Calculated properties

AgAl₂Cl₈K (I4̄) was studied in HSE06, where its theoretical E_g (direct) equals 5.35 eV. Within HSE06, wurtzite aluminium nitride (P6₃mc) is found to have a theoretical E_g (direct) of 5.62 eV. Experimentally, AlN (P63mc) has a band gap of 6.2 eV (2H, 300 K). Within HSE06, As₂Mn₃ (P4₂/nmc) is found to have a theoretical E_g (direct) of 1.40 eV. thortveitite-type dizinc pyrophosphate was studied in HSE06, where its theoretical E_g (direct) equals 6.46 eV and its theoretical density equals 4.23 g/cm³. Experimentally, Zn2P2O7 (α, C2/c) has a density of 4.13 g/cm³ (single crystal, X-ray density, X-ray diffraction). LaIr4Sn3As9 (R3) was studied in HSE06, where its theoretical E_g (direct) equals 0.64 eV and its theoretical energy gap including spin-orbit interaction equals 0.47 eV. Within HSE06, Ag₂Cd₅In₄Se₁₂ (P2₁) is found to have a theoretical E_g (direct) of 1.45 eV. SSnTl (P3̄m1) was studied in HSE06, where its theoretical E_g (direct) equals 0.46 eV. Within HSE06, CsSe₃YZn (Cmcm) is found to have a theoretical E_g (direct) of 3.13 eV, a theoretical density of 4.70 g/cm³ and a formation energy ΔE_cp relative to the most competing phases of -32 meV per atom. When it is measured, the band gap is 2.41 eV ((010) face, optical) and the density is 4.864 g/cm³ (orthorhombic, single crystal, 153 K, X-ray density). Within HSE06, As₂NaO₇Sc (C2) is found to have a theoretical E_g (direct) of 5.91 eV. O₂₅Sr₁₀V₆ (P6̄) was studied in HSE06, where its theoretical E_g (direct) equals 3.55 eV. SnTe (R3m) was studied in HSE06, where its theoretical E_g (direct) equals 0.32 eV. When SnTe (Fm-3m) is measured, the band gap is 0.18 eV. ClHfInS₃ (Pmma) was studied in HSE06, where its theoretical E_g (direct) equals 2.35 eV. Within HSE06, Br₄Hg₂O₅Sb₄ (P2₁/c) is found to have a theoretical E_g (direct) of 3.37 eV. KBiS2 (R-3m) was studied in r2SCAN+rVV10, where its theoretical E_g (direct) equals 2.08 eV. Experiment gives KBiS2 (alloy, Fm-3m) a band gap of 1.23 eV (diffuse reflectance). AuORb (I4/mmm) was studied in HSE06, where its theoretical E_g (direct) equals 2.75 eV, its theoretical density equals 6.68 g/cm³ and its formation energy ΔE_cp relative to the most competing phases equals -86 meV per atom. Within HSE06, CaNH (calcium imide) (R3m) is found to have a theoretical E_g (direct) of 3.98 eV.